First-principles data

compound; symmetry; case; method; remark; resistivity at 300 K [μΩ cm]; lab value
IrAlO4; #109; -; DFT (r2SCAN); doubtful; 33; -
IrAl; #156; -; DFT-PBEsol; -; 22; -
NiAs-type TiAs; P63/mmc; at 2 GPa; DFT-PBEsol; -; 37; -
TiMoRh3Co3; #115; -; DFT (r2SCAN); -; 13; -
Mg2AuAg; #225; -; DFT-PBEsol; -; 5; -
CaYSi2; Amm2; -; DFT (r2SCAN); -; 39; -
HfPdIn; P63/mmc; -; DFT (r2SCAN); -; 25; -
TiVNb2N2; Imm2; on the lattice of TiVMo2N2; DFT-PBEsol; -; 50; -
orthorhombic OsB2; Pmmn; -; DFT (r2SCAN); -; 26; resistivity 36 μΩ cm (orthorhombic, ceramic, 300 K, four-probe ac resistivity)
WN (tungsten mononitride); #221; -1% equibiaxial strain in (001); DFT (r2SCAN); -; 18; -
AlB2-type hafnium diboride; -; -; DFT (r2SCAN); doubtful: two programs disagree under PBEsol; 5; resistivity 11 μΩ cm
TiNbB4; #47; superlattice, 1/1 stacking; DFT-PBEsol; -; 5; -
Hf3ZrC2N2; #187; -; DFT (r2SCAN); -; 34; -
Ru2CuAl3; #156; -; DFT (r2SCAN); -; 51; -
W7Cu; #12; -; DFT (r2SCAN); -; 15; -
CaLa2Zn; P4/mmm; -; DFT-PBEsol; -; 75; -